First-principles data

## monoclinic silicon(IV) selenide (space group P2_1/c, #14)
SevenNet-0 (machine-learned potential) results
remark: doubtful: it includes the strain energy of another functional's geometry
formation energy: -0.44 eV/atom
lab value: SiSe2 (Ibam): formation enthalpy -180 kJ/mol (298 K, thermochemical tables)

## TiSe2 (space group P63/mmc)
DFT-LDA results
formation energy: -1.02 eV/atom

## CaIn2Sb (space group P4/mmm)
r2SCAN meta-GGA results
formation energy: -0.49 eV/atom

## orthorhombic Ta2NbIr3Ga3 (space group Amm2, #38), Amm2 order with 67% unlike pairs
PET-OMat-S (machine-learned potential) results
formation energy: -0.52 eV/atom

## orthorhombic LaAuInGa2 (space group Imm2, #44)
GGA-PBEsol results
formation energy: -0.64 eV/atom

## orthorhombic CsInTe2 (space group Ama2, #40)
r2SCAN meta-GGA results
formation energy: -0.88 eV/atom

## orthorhombic CrTiCl5 (space group Immm, #71)
GGA-PBEsol results
formation energy: -1.20 eV/atom

## trigonal CaBiPO6 (space group P312, #149)
HSE06 hybrid DFT results
formation energy: -1.84 eV/atom

## AuCo4NiSn2 (space group Amm2)
SevenNet-0 (machine-learned potential) results
formation energy: 0.08 eV/atom

## orthorhombic Al2PSb (space group Pmc2_1, #26)
DFT-LDA results
remark: doubtful: it includes the strain energy of another functional's geometry
formation energy: -0.33 eV/atom

## tetragonal Mn5Au3 (space group P4/mmm, #123)
GGA-PBEsol results
remark: not the ground state
formation energy: 0.23 eV/atom

## trigonal SrCdCu2As2 (space group P-3m1, #164)
PET-MAD-S 1.6 (machine-learned potential) results
formation energy: -0.48 eV/atom